Computed values

Q: What does DFT (PBEsol) give for TaVS$_{5}$ [I4mm] (at 8 GPa)?
A: The atomic volume is 21.3 A^3/atom.

Q: What does r2SCAN meta-GGA give for Ru2SnSeS2 [Pc] (+3% uniaxial strain along [010]) (remark: doubtful: so small a gap may close between the k-points)?
A: The calculated energy gap is 0.05 eV.

Task: estimate the SevenNet-l3i5 (machine-learned potential) result for Sr$_{3}$TiRuO$_{7}$ [I4mm] (-3% biaxial strain in the (110) plane).
Answer: atomic volume 12.9 A^3/atom

When unstrained SrTiO3 (Pm-3m) is measured, the volume is 11.91 Å³/atom (diffraction).
Q: What does rigid-ion Morse (force field) give for strontium titanate [Amm2] (-1% biaxial strain in the (010) plane) (remark: doubtful)?
A: The atomic volume is 11.9 A^3/atom.